Computed values

Formula & Space group & System & Functional & Remark & Result & lab value \\
\hline
calcium magnesium antimonide CaMg2Sb2 & #164 & biaxial ε_∥ = -1%, (0001) plane & mBJ & - & effective mass of electrons 0.35 m_0 & - \\
intermetallic Li3In2 & #166 & +4.5% shear deformation between [1-100] and [0001] & r²SCAN & - & electron-phonon mass enhancement parameter λ 0.332; 300 K electron mean free path 14.53 nm & - \\
ScInN2 & P3m1 & +2.4% biaxial strain in the (0001) plane & HSE06 & - & computed min. direct gap 2.378 eV & - \\
strontium zinc nitride Sr2ZnN2 & #139 & +2.25% biaxial strain in (001), no Poisson relaxation & TASK & doubtful & m_h* (harmonic average over directions) 1.033 m_0 & - \\
Ge1 Mg1 P2 & #166 & - & PBEsol & - & average volume per atom 17.5 Å^3/atom & - \\
InAl2N3 & P3m1 & +1.5% biaxial strain in the (0001) plane & HSE06 & - & computed band gap 2.37 eV & - \\
B2 N1 P1 & #115 & - & PBEsol & doubtful: the gap is so narrow that the bands may be inverted & m_h* (harmonic average over directions) 0.245 m_0 & - \\
GaAlN2 & P4/mmm & -3% uniaxial strain along [001], other dimensions held & PET-OMat-S (machine-learned potential) & - & lowest q = 0 optical phonon frequency ν_opt (minus sign if imaginary) 214.8 cm⁻¹ & - \\
B2 TiOs & #221 & - & LDA & doubtful & average v_F 7.067 10⁵ m/s & - \\
AgAu & P3m1 & - & r²SCAN & - & ab-plane electron-phonon resistivity at 300 K 2.547 micro-ohm cm; phonon contribution to the c-axis resistivity at 300 K 4.381 micro-ohm cm; electron-phonon mass enhancement parameter λ 0.203; 300 K electron mean free path 32.02 nm & - \\
B2 LaCd & - & - & LDA & - & average volume per atom 27.7 Å^3/atom & volume = 29.66 Å³/atom (diffraction) \\
wurtzite AlN & P63mc & at 20 GPa & PET-OMAD-S (machine-learned potential) & - & average volume per atom 9.6 Å^3/atom & AlN (P63mc) at ambient pressure: volume = 10.43 Å³/atom (diffraction) \\
cubic perovskite CsCdF3 & #221 & biaxial ε_∥ = +2%, (001) plane & r²SCAN & - & ΔE vs. the undeformed cell 4.709 meV atom⁻¹; mean in-plane stress σ_∥ (positive = tensile) 2.387 GPa & - \\
indium phosphide InP & - & at p = 2 GPa & PET-OMAD-S (machine-learned potential) & - & polycrystalline shear modulus in the Voigt-Reuss-Hill approximation 31.05 GPa; VRH Young's modulus 81.85 GPa; C11 100.7 GPa; C12 62.14 GPa; C44 42.71 GPa; VRH Poisson's ratio 0.318 & InP (F-43m) at ambient pressure: C12 = 57.6 GPa (single crystal, 298 K), C44 = 45.6 GPa; InP (zinc blende, F-43m) at ambient pressure: C11 = 102.2 GPa (300 K); InP (zincblende, F-43m): Poisson's ratio = 0.37 (single crystal, 300 K, stress and strain within (111) plane, derived from measured elastic constants, ultrasound velocity); InP (zincblende, F-43m) at ambient pressure: shear modulus = 36.5 GPa (isotropic polycrystal average), Young's modulus = 92 GPa (single crystal, 300 K, any direction within (111) plane, derived from measured elastic constants, ultrasound velocity) \\
β-Li3Sb & - & - & PBEsol & - & ε_s 21.0 & - \\
L12 Pt3Sn & #221 & - & PBE & - & density of states within about 0.2 eV of the Fermi energy 0.300 states/eV per atom; average v_F 2.996 10⁵ m/s & - \\
Be1 Se1 Te1 Zn1 & #160 & biaxial ε_∥ = -2%, (0001) plane & LDA & - & ΔE vs. the undeformed cell 8.215 meV atom⁻¹; mean in-plane stress σ_∥ (positive = tensile) -3.138 GPa & - \\
zinc-blende AlP & #216 & biaxial ε_∥ = +2%, (001) plane & rSCAN & - & average volume per atom 20.9 Å^3/atom & - \\
gallium aluminum nitride Ga2AlN3 & #119 & biaxial ε_∥ = +0.5%, (001) plane & PBEsol on HSE06 bands + SOC & - & orientation-averaged electron mobility at 300 K 1246 cm2/V·s; electron mobility μ_n (avg. in strained plane, T = 300 K) 1239 cm2/V·s; electron mobility μ_e normal to the strain plane at 300 K 1261 cm2/V·s; isotropically averaged hole mobility (T = 300 K) 57.52 cm2/V·s; average hole mobility in the strained plane at 300 K 58.83 cm2/V·s; hole mobility μ_h normal to the plane of strain at 300 K 54.89 cm2/V·s & - \\
rock-salt NaBr & - & at p = 1 GPa & PBEsol & - & lattice parameter a 5.835 angstrom; D_calc 3.441 g/cm^3; average nearest-neighbor distance 2.917 angstrom; shortest Br nearest-neighbour distance 2.917 angstrom; longest center-to-vertex distance in the Br coordination polyhedron 2.917 angstrom; (V − V_0)/V_0 -4.043 % & NaBr (Fm-3m) at ambient pressure: a = 5.97 Å; NaBr (NaCl type, Fm-3m) at ambient pressure: density = 3.21 g/cm³ \\
B2 IrAl & Pm-3m & - & MS2 & - & average v_F 4.770 10⁵ m/s & - \\
C1 Mo2 N2 Ta1 & #187 & - & PBEsol & - & formation energy per atom -0.73 eV/atom & - \\
Nb2AlC MAX phase & - & - & PBEsol & - & electron-phonon resistivity at 300 K 16.3 micro-ohm cm & resistivity = 29 μΩ cm (300 K) \\
NiAgIn2 & Fm-3m & - & PET-OMat-S (machine-learned potential) & - & B_0 80 GPa & - \\
rock-salt SrS & - & uniaxial [001] strain of -0.5% & PBEsol & - & average volume per atom 26.5 Å^3/atom & unstrained SrS (Fm-3m): volume = 27.14 Å³/atom (diffraction) \\
wurtzite BeO & #186 & - & PBE & - & computed min. direct gap 7.469 eV & band gap = 10.6 eV (wurtzite) \\
molybdenum hydride MoH2 & #139 & in the TiH2 lattice & r²SCAN & - & directionally averaged resistivity–mean free path product 5.833 10⁻¹⁶ Ω m²; resistivity–mean free path product in the basal plane 5.637 10⁻¹⁶ Ω m²; (ρλ)_c 6.268 10⁻¹⁶ Ω m²; VRH Poisson's ratio 0.312; aggregate compressional wave velocity V_P 6.658 km/s; S-wave velocity of the polycrystalline material 3.477 km/s & - \\
gallium nitride GaN & - & biaxial ε_∥ = +1.5%, (0001) plane & PBEsol & - & lowest q = 0 optical phonon frequency ν_opt (minus sign if imaginary) 137.7 cm⁻¹; average lattice thermal conductivity at 300 K 190.3 W/mK; κ_L (⊥ c, 300 K) 189.0 W/mK; phonon thermal conductivity along the c-axis at 300 K 192.8 W/mK; direction-averaged lattice contribution to the thermal conductivity at 300 K with every element isotopically pure 257.2 W/mK & GaN (P63mc): thermal conductivity = 2 W/(cm K), or 200 W/(m K) (single crystal, 1e+18 carriers per cm³, in the basal plane, 298 K, n-type, laser flash), thermal conductivity = 2 W/(cm K) (single crystal, 1e+18 carriers per cm³, along c, 298 K, n-type, laser flash); unstrained GaN (hexagonal, P63mc): thermal conductivity = 210 W/(m K) \\
ruthenium molybdenum nitride RuMoN & #119 & - & PET-OMAD-S (machine-learned potential) & - & formation energy per atom -0.06 eV/atom & - \\
1T-LiTiSe2 & #164 & - & MACE-MPA-0 (machine-learned potential) & - & average volume per atom 18.6 Å^3/atom & - \\
B2 ZrRu & - & biaxial ε_∥ = +3%, (001) plane & PBEsol & - & density of states within about 0.2 eV of the Fermi energy 0.336 states/eV per atom; polarization-averaged intraband plasma energy 4.671 eV; in-plane Drude plasma frequency 4.624 eV; bare c-axis plasma frequency ω_p,c 4.764 eV; directionally averaged resistivity–mean free path product 16.39 10⁻¹⁶ Ω m²; resistivity–mean free path product in the basal plane 16.23 10⁻¹⁶ Ω m² & - \\
ScAsO4 & I41/amd & on the lattice of YAsO4 & PBEsol & - & computed min. direct gap 3.091 eV & - \\